Simulation summary

When ZrHCl (R-3m) is calculated with isotropic Eliashberg theory in r2SCAN, the superconducting temperature by isotropic Eliashberg theory in r2SCAN is 2.9 K.
When CaSn2Bi intermetallic (P4/mmm) is calculated with PBE, the net moment is 0.00 μB per atom.
When rhombohedral yttrium oxychloride is calculated with r²SCAN (remark: or more), the electron mass in the heaviest direction is 50 mₑ.
We ran r2SCAN+rVV10 on BaNbO2N (P4mm) and found that its net moment is 0.00 μB per atom.
When HgAs2O6 (P-31m) is calculated with a calculation of effective masses (r2SCAN on HSE06's structure, without spin-orbit coupling), the mean hole mass is 1.05 mₑ, the density-of-states mass of the electrons is 0.23 mₑ, the electron mass in the lightest direction is 0.24 mₑ, the electron mass in the heaviest direction is 0.24 mₑ, the electrons' distance to the next band at their edge is 4.21 eV and the density-of-states mass of the holes is 6.96 mₑ.
We ran r²SCAN on ordered Ga1.5Al0.5O3 (R3) and found that its volume is 9.3 Å³ per atom.
We ran r2SCAN with spin-orbit coupling on barium gold oxide (BaAu2O2) (I41/amd) and found that its band gap with spin-orbit coupling in r2SCAN is 1.55 eV.
In experiments on SbSeI (Pnma), the density is 5.8 g/cm³ (single crystal). We ran r2SCAN+rVV10 on SbSeI (antimony selenoiodide) (Pmn21) and found that its density is 5.31 g/cm³, its energy above competing phases is 70 meV/atom and its cohesive energy is 2.61 eV/atom.
We ran r2SCAN+rVV10 on TlBa2O3F (I4mm) and found that its net moment is 0.00 μB per atom.
When BiSbSe2I2 (P21/m) is calculated with r2SCAN+rVV10 (remark: without LO-TO splitting), the top optical phonon is 216 cm⁻¹.
We ran r2SCAN, of the electrons alone, at long wavelengths on Hg2I3Br (Cm) and found that its birefringence is 0.301 and its refractive index is 2.193.
When nickel chromium sulfide (Ni2Cr2S5) (C2/m) is calculated with HSE06, the calculated least direct gap is 2.15 eV.
When cobalt ruthenium phosphide (CoRuP2) (Pmn21) is calculated with r²SCAN, the density is 7.35 g/cm³, the cohesive energy is 5.01 eV/atom and the states at Fermi level is 0.235 per eV per atom.
We ran r2SCAN+rVV10 on CsHgCl3 (Pmm2) and found that its net moment is 0.00 μB per atom.
When rubidium scandium indium oxide (Rb2ScInO4) (R-3m) is calculated with HSE06, the calculated band gap is 4.19 eV.
When GeTe3I2 (P-3m1) is calculated with r2SCAN+D4, the net moment is 0.00 μB per atom.
We ran DD-RSH-CAM with spin-orbit coupling on barium silver telluride (BaAg2Te2) (Pnma) and found that its calculated band gap is 1.58 eV.
We ran HSE06 on KTeO3 (Fm-3m) and found that its calculated least direct gap is 2.06 eV.
When lanthanum nickel antimonide (LaNi2Sb2) (I4/mmm) is calculated with r²SCAN, the highest vibration at Γ, without the longitudinal shift is 221 cm⁻¹ and the lowest optical vibration is -57 cm⁻¹.
Measurements on BiSI (Pnma) find a volume of 29.62 Å³/atom (diffraction). We ran r2SCAN+rVV10 on demicheleite-(I) (bismuth sulfoiodide) and found that its volume is 30.9 Å³ per atom.
When HgZn4Te5 (I-4) (temperature: 300, bands: hse06, carriers: electrons, doping: 19) is calculated with r2SCAN's bands fitted to HSE06's (with spin-orbit coupling), the band gap of the bands used, in HSE06 with spin-orbit coupling is 1.48 eV.
We ran self-consistent phonons (a learned potential corrected by r2SCAN, on DFT's structure as the potential relaxed it when warm) on Ba3TaCuAs4 (P212121) (temperature: 300) and found that its lowest static frequency in the superlattice at 300 K by SCPH in a potential corrected to r2SCAN is 23 cm⁻¹, its static frequency of the softest mode that doubles the cell at 300 K by SCPH in a potential corrected to r2SCAN is 23 cm⁻¹, its static frequency of the lowest optical mode at Γ at 300 K by SCPH in a potential corrected to r2SCAN is 39 cm⁻¹, its static frequency of the lowest optical mode at Γ, if it's polar, at 300 K by SCPH in a potential corrected to r2SCAN is 39 cm⁻¹, its anharmonicity σ at 300 K by SCPH in a potential corrected to r2SCAN is 0.23 and its volume at 300 K by SCPH in a potential corrected to r2SCAN is 29.61 Å³ per atom.
Measurements on ZnTiO3 (R-3) find a band gap of 3.06 eV. When LN-type zinc metatitanate is calculated with r2SCANh, the calculated band gap is 4.24 eV.
We ran r²SCAN on LaSbO2Cl2 (Pm) and found that its net moment is 0.00 μB per atom.